DFT results

Calculations on monoclinic Mg$_2$Zn$_2$Se$_3$Te(010) surface [Cm, No. 8] (film thickness 8.3 Å) with HISS yield a calculated minimum direct energy gap of 3.558 eV.
Calculations on orthorhombic Ag$_2$SiSeTe$_2$(010) surface [Cmc2$_1$, No. 36] (film thickness 11.1 Å) with HISS yield a calculated minimum direct energy gap of 1.956 eV.
With HSE12, we obtain for monoclinic ZrTiI$_4$ [Cm, No. 8] a calculated minimum direct energy gap of 0.483 eV.
With HSE06, we obtain for orthorhombic Rb$_2$PtTe$_2$(100) surface [Immm, No. 71] (film thickness 4.0 Å) a calculated minimum direct energy gap of 0.767 eV.
Calculations on triclinic RbSb$_2$Se$_4$(001) surface [P$\bar{1}$, No. 2] (film thickness 9.3 Å) with r2SCAN+D3(BJ)-ATM yield a calculated minimum direct energy gap of 2.000 eV.
Calculations on the (100) surface of AgAlS2 [Pna21] (9.9 Å film) with HSE06 yield a calculated minimum direct energy gap of 2.934 eV. In the lab, bulk AgAlS2 (chalcopyrite, I-42d) shows a band gap of 3.13 eV.
Calculations on the (100) surface of BaMgBiF [P4/nmm] (13.9 Å film) with TM yield a calculated minimum direct energy gap of 0.925 eV. As measured, bulk BaMgBiF (LaOAgS-type (1111) tetragonal, P4/nmm) has a band gap of 0.9 eV (powder, diffuse reflectance).
With HISS, we obtain for tetragonal CuBO$_2$(110) surface [I$\bar{4}$2d, No. 122] (film thickness 6.1 Å) a calculated minimum direct energy gap of 4.561 eV.
Calculations on an ultrathin sheet of triclinic ZrS$_2$Br$_2$ [P$\bar{1}$, No. 2] (1 layer thick) with HISS yield a calculated minimum direct energy gap of 2.983 eV and a reciprocal of the direction-averaged inverse hole effective mass of 5.543 mₑ.
With HSE12, we obtain for rhombohedral Li$_4$BaBi$_2$(10$\bar{1}$0) surface [R$\bar{3}$m, No. 166] (film thickness 7.0 Å) (remark: doubtful: the cells may differ in a second way, such as a distortion that only some of them made, so their differences needn't come from the stated change) a calculated minimum direct energy gap of 0.381 eV.
With HISS, we obtain for the (101) surface of α-cristobalite GeO2 [P41212] (4.1 Å film) a calculated minimum direct energy gap of 6.557 eV. In the lab, bulk GeO2 (rutile, P42/mnm) shows a band gap of 4.68 eV.
With HSEsol, we obtain for a (001)-oriented slab of Rb$_2$HgGeSe$_4$ (about 14 Å thick, orientation given in the ordered crystal's axes, with tellurium in place of the outermost selenium) (remark: doubtful: the cells may differ in a second way, such as a distortion that only some of them made, so their differences needn't come from the stated change) a calculated minimum direct energy gap of 1.394 eV.
With HSE06, we obtain for orthorhombic MgCdZnSe$_3$ [Imm2, No. 44] a calculated minimum direct energy gap of 2.280 eV.
With BLYP, we obtain for rhombohedral Cd$_4$HgS$_2$Se$_3$(11$\bar{2}$0) surface [R3m, No. 160] (film thickness 8.5 Å) a calculated minimum direct energy gap of 1.431 eV.
Calculations on tetragonal Rb$_2$MgCl$_2$I$_2$(100) surface [I4/mmm, No. 139] (film thickness 7.6 Å) with HSE06 yield a calculated minimum direct energy gap of 3.968 eV.
Calculations on orthorhombic CsRbTe$_3$(110) surface [Cmc2$_1$, No. 36] (film thickness 6.8 Å) with TASK yield a calculated minimum direct energy gap of 1.849 eV.